When LiIO2F2 in Cmcm (start: r²SCAN) is calculated with GW (G0W0@r²SCAN), the calculated Eg is 6.99 eV.
We ran r²SCAN+rVV10 on rocksalt lanthanum monosulfide in Fm-3m and found that its calculated Eg is 0.00 eV. Measurements on LaS (Fm-3m) find a band gap of 0 eV (a metal, no gap).
We ran HSE06 hybrid DFT on AgInSiTe4 in Cmcm and found that its calculated Eg is 0.00 eV.
When calcium titanate (CaTiO3) in R3c is calculated with HSE06 hybrid DFT, the calculated Eg is 4.39 eV. Measurements on CaTiO3 (Pnma) find a band gap of 3.5 eV (approximate value).